Computed values

CaZrO3 (calcium zirconate) [#99] | PBE | electron band mass: 0.67 m₀
Bi2Sb2Se3Te3 [#6], +4.5% shear strain between [100] and [010] | PBE+D3(BJ) | mean nearest-neighbor separation: 2.933 Å | shortest center-to-vertex distance in the Te coordination polyhedron: 2.962 Å | first-shell Te bond distance (max.): 3.235 Å
CrB2 (chromium diboride) [#194], at 8 GPa | PBEsol | density of states N(E) averaged over approximately EF ± 0.4 eV: 0.354 states/eV per atom
Al3Co [#123], +2.4% biaxial strain in the (001) plane | PET-OMat-S (machine-learned potential) | cell volume per atom: 14 Å3/atom
4H-gallium selenide, +1.5% biaxial strain in the (0001) plane | PBE+D3(BJ) | cell volume per atom: 25 Å3/atom [measured: unstrained GaSe (P63mc): volume = 24.41 Å³/atom (diffraction)]
As3Ga5P2 [#8], +1.5% uniaxial strain along [100] | PBEsol | electron band mass: 0.05 m₀
Mg2O6TiZr [#38] | PBE | cell volume per atom: 14 Å3/atom
Al2O5Si [#63] | SCAN (remark: doubtful: it includes the strain energy of another functional's geometry) | total energy with respect to the P-1 structure: 107.6 meV per atom